1. Li$_{3}$Mn$_{3}$O$_{8}$Sb (C2/m): LAK calculated electronic band gap 0.4 eV
2. YTaO$_{4}$ (yttrium orthotantalate) (P$\bar{4}$m2), pressure: 1.5 GPa: DFT-PBEsol atomic volume 11 Å³ per atom; vs experiment: YTaO4 (P2/c) at ambient pressure: volume = 12.22 Å³/atom (diffraction)
3. SnC (tin monocarbide) (R3m), (0001) biaxial strain, ε = +1.5%: DFT-PBE strain along the (0001) plane normal -0.493 %
4. Cd3SSeTe (P3m1), -3% biaxial strain in the (11-20) plane: DFT-PBEsol direction-averaged in-plane stress σ$_{ip}$ (positive for tension) -2.183 GPa